First-principles data

In experiments on CaB6 (Pm-3m), the bulk modulus is 170 GPa (powder, synchrotron XRD in a diamond anvil cell at room temperature). Calculations on cubic CaB6 in Pm-3m, no. 221 with optB86b-vdW yield a bulk modulus of 152 GPa.